DFT results

WReTe4 (#187), P = 1 GPa by rVV10 → calculated E_gap 0.0 eV
CoNiSi4 (#166), +3% (10-10) biaxial strain by GFN1-xTB (tight binding) → E_strained − E_unstrained 10.38 meV per atom, average in-plane stress (tensile positive) 3.525 GPa
Sn3Si5 (P3m1) by GGA-PBEsol → mean density of states in a window of roughly ±0.2 eV centred on E_F 0.081 states/eV per atom
NaInTe2 (#140), P = 2 GPa by r2SCAN meta-GGA → directional harmonic mean hole mass ⟨1/m_h*⟩⁻¹ 0.484 m_e
vacancy-ordered double perovskite Cs2TeCl6, +1% (001) biaxial strain by r2SCAN meta-GGA → E_strained − E_unstrained 0.391 meV per atom, average in-plane stress (tensile positive) 0.182 GPa
YBaCuFeO5 (#99) by GGA-PBEsol → lattice parameter a 3.856 angstrom, cell parameter along the c axis 7.543 angstrom, crystallographic density D_x 6.303 g/cm³, mean nearest-neighbour distance 2.059 angstrom, minimum first-shell coordination distance d_min of O 1.839 angstrom, longest center-to-vertex distance in the O coordination polyhedron 1.966 angstrom [lab value: a = 3.871, c = 7.663 Å (powder XRD)]
SnGePb3 (#8) by PET-OMat-S (machine-learned potential) → V/N 38 Å³ per atom
LiCoF4 (#14), ferromagnetic by GGA-PBE → V/N 11 Å³ per atom [lab value: LiCoF4 (P21/c): volume 10.61 Å³/atom (diffraction)]
normal spinel Mg2SnO4 (#227), P = 10 GPa by GGA-PBEsol (remark: without LO-TO splitting) → top zone-centre optical mode 755 cm-1
Nb2CN (I4/mmm) by DFT-LDA (remark: doubtful: it includes the strain energy of another functional's geometry) → ΔH_f -1.0 eV atom⁻¹
BaSrMgTeO6 (#216) by GGA-PBEsol → calculated min. direct gap 2.268 eV
LaCu (Pm-3m) by DFT-LDA → mean density of states in a window of roughly ±0.2 eV centred on E_F 1.033 states/eV per atom, average band velocity magnitude at E_F 4.782 10⁵ m/s
ordered Sn0.5Ge0.5Se0.25Te0.75 (#8) by GGA-PBEsol (remark: doubtful: it includes the strain energy of another functional's geometry) → ΔH_f -0.2 eV atom⁻¹
monoclinic HfO2, -1.2% (001) biaxial strain by GGA-PBEsol → conduction-band effective mass 1.22 m_e
HfMoO5 (#8), Cm configuration, 71% heteroatomic pairs by r2SCAN meta-GGA → calculated E_gap 2.1 eV
PtPdCo2 (#12) by SevenNet-0 (machine-learned potential) → bulk modulus B_0 184 GPa
LaBiSc2O6 (#164) by DFT-LDA → crystallographic density D_x 6.236 g/cm³, mean nearest-neighbour distance 2.097 angstrom, lattice parameter a 3.647 angstrom, cell parameter along the c axis 12.34 angstrom, avg. NN distance at the Bi site (6 neighbors) 2.366 angstrom
MoFeCuIn (#99) by GGA-PBEsol → lattice parameter a 3.087 angstrom, cell parameter along the c axis 6.112 angstrom, crystallographic density D_x 9.413 g/cm³, mean nearest-neighbour distance 2.539 angstrom
WAlN2 (#156), -1.5% (0001) biaxial strain by GGA-PBE → mean density of states in a window of roughly ±0.2 eV centred on E_F 0.663 states/eV per atom, average band velocity magnitude at E_F 2.406 10⁵ m/s, E_strained − E_unstrained 7.152 meV per atom, average in-plane stress (tensile positive) -6.928 GPa
WC-type NbN (P-6m2) by CHGNet 0.3.0 (machine-learned potential) → G_VRH 59.94 GPa, VRH-averaged elastic modulus E 170.0 GPa, elastic stiffness c11 383.6 GPa, elastic stiffness c12 321.6 GPa, elastic stiffness c13 277.1 GPa, elastic stiffness c33 668.2 GPa [lab value: NbN (hexagonal epsilon-NbN, P63/mmc): shear modulus 200.5 GPa (ceramic, 300 K, ultrasonic interferometry); NbN (ε, hexagonal, P63/mmc): Young's modulus 480 GPa]
MgTiNi2Bi2 (#160), +2% (0001) biaxial strain by PET-MAD-S 1.6 (machine-learned potential) → V/N 19 Å³ per atom
AgAsF4 (#65) by GGA-PBEsol → lattice parameter a 7.444 angstrom, b-axis length 7.690 angstrom, cell parameter along the c axis 3.294 angstrom, crystallographic density D_x 4.558 g/cm³, mean nearest-neighbour distance 2.097 angstrom
AlB2-type YB2 (P6/mmm), +2.4% biaxial strain in the (0001) plane, other dimensions held by GGA-PBEsol → mean density of states in a window of roughly ±0.2 eV centred on E_F 0.320 states/eV per atom, average band velocity magnitude at E_F 6.030 10⁵ m/s, E_strained − E_unstrained 17.59 meV per atom, average in-plane stress (tensile positive) 9.547 GPa
TiSeTe, two-dimensional structure, lattice fixed to that of ZrSeTe by GGA-PBE → conduction band minimum below the vacuum level 5.0 eV